Computed values

We ran r2SCAN0 on Cs2RbBa2W2O8(AsO4) in P-1 and found that its mean atomic volume is 21.4 Å3/atom.

We ran r²SCAN on BaGeO2 in Cmcm, #63 and found that its mean atomic volume is 20.0 Å3/atom.

We ran r²SCAN on InGa3O6 in R-3 and found that its mean atomic volume is 10.4 Å3/atom.

When AgSbTe2 in R3m, #160 is calculated with r2SCAN+rVV10, the mean atomic volume is 31.4 Å3/atom. In experiments on AgSbTe2 (P4/mmm), the volume is 27.91 Å³/atom (293 K, diffraction).

When BaOs2B2 (barium osmium boride) in I4/mmm, #139 is calculated with r²SCAN, the mean atomic volume is 18.4 Å3/atom.

We ran r²SCAN on NaSnBi3 intermetallic in P21/m, #11 and found that its mean atomic volume is 32.8 Å3/atom.

We ran r²SCAN on K6O (potassium oxide) in I4/mmm, #139 and found that its mean atomic volume is 54.3 Å3/atom.

When AgInS2 in Pna21 is calculated with r2SCAN+rVV10, the mean atomic volume is 24.3 Å3/atom. When it is measured, the volume is 24.22 Å³/atom (diffraction).

We ran HSE06+D3 on WMoSe4 (tungsten molybdenum selenide) in P-6m2, #187 and found that its mean atomic volume is 18.9 Å3/atom.

When Zn4Cd3HgMg4As8 in I41, #80 is calculated with r²SCAN, the mean atomic volume is 23.2 Å3/atom.

We ran r²SCAN on Y5CN4 in I4/mmm, #139 and found that its mean atomic volume is 15.0 Å3/atom.

When NdSbSe in Pnma, #62 is calculated with r2SCAN+rVV10, the mean atomic volume is 27.4 Å3/atom.

We ran r2SCAN0 on Rb2Si4O9 in P-1, #2 and found that its mean atomic volume is 17.1 Å3/atom.

When Sc3RuC4 (scandium ruthenium carbide) in Immm, #71 is calculated with r²SCAN, the mean atomic volume is 11.5 Å3/atom. Experimentally, Sc3RuC4 (Immm) has a volume of 11.51 Å³/atom (293 K, diffraction).

When Rh2CrFe2LiO8 in P43212, #96 is calculated with r2SCAN+U, the mean atomic volume is 10.4 Å3/atom.

When Y4Rh7As6 (yttrium rhodium arsenide) in Im-3m, #229 is calculated with r²SCAN, the mean atomic volume is 17.2 Å3/atom.